compound & symmetry & system & method & remark & result & expt. \\
\hline
LaIr2Ge2 & P4/nmm & - & DFT (r2SCAN) & - & lattice constant a 4.289 Å; lattice constant c 10.17 Å; density 11.87 g/cm³; mean distance to the nearest neighbour 2.646 Å; shortest distance between two atoms 2.477 Å & a = 4.273, c = 10.134 Å (CaBe2Ge2 type) \\
WMo$_{2}$CrN$_{4}$ & #156 & substitutional Sn impurity at the Cr site (site 1 of 2), 16.7% Sn-doped & DFT-PBEsol & doubtful & lattice constant a 2.826 Å; lattice constant c 22.38 Å; mean distance from the doped site to its 6 nearest neighbours 2.255 Å; change in volume per atom 2.962 % & - \\
MoN & #156 & substitutional Bi impurity at the Mo site, 1/18 substitution & DFT (r2SCAN) & - & lattice constant a 2.890 Å; lattice constant c 2.893 Å; mean distance from the doped site to its 6 nearest neighbours 2.418 Å; change in volume per atom 3.852 % & - \\
Sr$_{4}$BiP$_{2}$ & #122 & - & DFT-PBEsol & - & lattice constant a 9.490 Å; lattice constant c 9.378 Å & - \\
HfZrCN & P3m1 & Ta substituting for Hf (next to 6 C), 1 in 8 & DFT (r2SCAN) & - & lattice constant a 3.206 Å; lattice constant c 10.97 Å; mean distance from the doped site to its 6 nearest neighbours 2.269 Å; change in volume per atom -0.903 % & - \\
SrAgO$_{2}$ & #123 & - & DFT (r2SCAN) & - & lattice constant a 4.199 Å; lattice constant c 3.360 Å & - \\
InAsS$_{3}$ & #62 & - & r2SCAN+D3(BJ) & - & lattice constant a 9.501 Å; lattice constant b 3.676 Å; lattice constant c 13.20 Å & - \\
M-YTaO$_{4}$ & #15 & substitutional Rh impurity at the Y site, 1/4 substitution & hybrid DFT (HSE06) & - & lattice constant a 6.923 Å; lattice constant b 10.94 Å; lattice constant c 4.975 Å; mean distance from the doped site to its 8 nearest neighbours 2.364 Å; change in volume per atom -2.194 % & - \\
Hf$_{5}$Si$_{4}$ & #193 & substitutional As impurity at the Si site (8-fold site), 12.5% As-doped & DFT (r2SCAN) & - & lattice constant a 8.121 Å; lattice constant c 5.584 Å; mean distance from the doped site to its 8 nearest neighbours 2.671 Å; change in volume per atom 0.739 % & - \\
Zn$_{6}$S$_{2}$Se$_{3}$Te & #8 & - & DFT (r2SCAN) & - & lattice constant a 13.24 Å; lattice constant b 3.999 Å; lattice constant c 11.27 Å & - \\
RbAgF$_{3}$ & #140 & substitutional O impurity at the F site (site 2 of 2), 16.7% O-doped & DFT-PBEsol & - & lattice constant a 6.381 Å; lattice constant c 8.012 Å; mean distance from the doped site to its 2 nearest neighbours 1.970 Å; change in volume per atom -0.493 % & - \\
InGa$_{6}$P$_{3}$As$_{4}$ & #8 & substitutional Al impurity at the Ga site (site 1 of 6), 1/18 substitution & DFT (r2SCAN) & - & lattice constant a 6.906 Å; lattice constant b 3.987 Å; lattice constant c 22.94 Å; mean distance from the doped site to its 4 nearest neighbours 2.406 Å; change in volume per atom 0.058 % & - \\
YCuSe$_{2}$ & #14 & substitutional In impurity at the Y site, 1/8 substitution & hybrid DFT (HSE06) & - & lattice constant a 6.635 Å; lattice constant b 7.289 Å; lattice constant c 7.056 Å; mean distance from the doped site to its 11 nearest neighbours 3.147 Å; change in volume per atom -0.033 % & - \\
InNbO$_{4}$ & #13 & - & hybrid DFT (HSE06) & - & lattice constant a 4.843 Å; lattice constant b 5.791 Å; lattice constant c 5.140 Å & a = 4.836, b = 5.771, c = 5.144 Å (powder X-ray diffraction, on the paper's own axes) \\
Zr3S2Se3Te & Cm & - & HSE06+D3 & - & lattice constant a 14.51 Å; lattice constant b 3.769 Å; lattice constant c 9.041 Å; density 4.936 g/cm³; mean distance to the nearest neighbour 2.623 Å; β of the conventional cell 107.1 ° & - \\
Hf2ZrNbS8 & P-3m1 & Sb substituting for S (site 1 of 4), 1 in 24 & r2SCAN+D3(BJ) & - & lattice constant a 3.588 Å; lattice constant c 23.43 Å; mean distance from the doped site to its 3 nearest neighbours 2.901 Å; change in volume per atom 0.333 % & - \\
MoReS$_{4}$ & #59 & - & r2SCAN+D3(BJ) & - & lattice constant a 3.147 Å; lattice constant b 12.27 Å; lattice constant c 5.507 Å; density 6.413 g/cm³; mean distance to the nearest neighbour 2.381 Å; mean spacing of the layers 6.132 Å & - \\
Cu$_{4}$O$_{3}$ & #141 & substitutional Zn impurity at the Cu site (4-fold site), 1/16 substitution & DFT (r2SCAN) & - & lattice constant a 5.821 Å; lattice constant c 9.858 Å; mean distance from the doped site to its 4 nearest neighbours 1.992 Å; change in volume per atom 0.733 % & - \\
Au5Sn & R32 & - & DFT-PBEsol & - & lattice constant a 5.099 Å; lattice constant c 14.29 Å & a = 5.092, c = 14.333 Å (diffraction) \\
ZnGa$_{2}$SnO$_{6}$ & #164 & - & DFT (r2SCAN) & - & lattice constant a 3.154 Å; lattice constant c 13.74 Å & - \\
GaAl5N5P & R3 & Ge substituting for Al (site 1 of 3), 1 in 10 & DFT-PBEsol & - & lattice constant a 5.668 Å; lattice constant c 15.72 Å; mean distance from the doped site to its 3 nearest neighbours 2.055 Å; change in volume per atom 1.671 % & - \\
TiBiAl$_{2}$O$_{6}$ & #146 & substitutional Zr impurity at the Ti site, 1/4 substitution & DFT (r2SCAN) & - & lattice constant a 5.221 Å; lattice constant c 13.22 Å; mean distance from the doped site to its 6 nearest neighbours 2.152 Å; change in volume per atom 0.779 % & - \\
HfGa2-type TiAl$_{2}$ & - & substitutional Pd impurity at the Al site (next to 8 Al and 4 Ti), 12.5% Pd-doped & DFT (r2SCAN) & - & lattice constant a 3.922 Å; lattice constant c 24.35 Å; mean distance from the doped site to its 12 nearest neighbours 2.793 Å; change in volume per atom -0.663 % & - \\
Nb$_{8}$AsP$_{7}$ & #38 & substitutional S impurity at the P site (site 4 of 5), 1/14 substitution & DFT (r2SCAN) & - & lattice constant a 3.344 Å; lattice constant b 6.723 Å; lattice constant c 22.97 Å; mean distance from the doped site to its 6 nearest neighbours 2.541 Å; change in volume per atom -0.189 % & - \\
Ge6Si5C & Pm & As substituting for Ge (site 2 of 6), 1 in 12 & DFT (r2SCAN) & - & lattice constant a 6.617 Å; lattice constant b 3.846 Å; lattice constant c 9.278 Å; mean distance from the doped site to its 4 nearest neighbours 2.430 Å; change in volume per atom 0.092 % & - \\
Sc$_{2}$MoSi$_{2}$ & #127 & substitutional Lu impurity at the Sc site, 1/12 substitution & DFT (r2SCAN) & - & lattice constant a 6.695 Å; lattice constant c 3.856 Å; mean distance from the doped site to its 6 nearest neighbours 2.809 Å; change in volume per atom 0.710 % & - \\
HfPtNiZn & F-43m & - & DFT (r2SCAN) & - & lattice constant a 6.222 Å & - \\
forsterite (Mg$_{2}$SiO$_{4}$) & - & - & DFT (r2SCAN) & - & lattice constant a 10.16 Å; lattice constant b 5.962 Å; lattice constant c 4.748 Å; density 3.249 g/cm³; mean distance to the nearest neighbour 1.754 Å; mean distance from Si to its 4 nearest neighbours 1.639 Å & a = 10.207, b = 5.984, c = 4.754 Å (diffraction, on the paper's own axes), density 3.2 g/cm³ (theoretical density) \\
Hf$_{2}$ZrNi$_{4}$Sb$_{4}$ & #121 & - & DFT (r2SCAN) & - & lattice constant a 6.053 Å; lattice constant c 11.94 Å & - \\
Pb$_{2}$SnSTe$_{2}$ & #164 & - & DFT (r2SCAN) & - & lattice constant a 4.452 Å; lattice constant c 10.89 Å & - \\
delta-Al$_{3}$Ni$_{2}$ & - & substitutional Pd impurity at the Al site (6-fold site), 1/18 substitution & DFT (r2SCAN) & - & lattice constant a 4.021 Å; lattice constant c 4.862 Å; mean distance from the doped site to its 6 nearest neighbours 2.517 Å; change in volume per atom 0.784 % & - \\
alpha-Mg$_{2}$C$_{3}$ & - & - & DFT (r2SCAN) & - & lattice constant a 5.263 Å; lattice constant b 6.402 Å; lattice constant c 3.717 Å & a = 5.279 Å (powder X-ray diffraction, on the paper's own axes) \\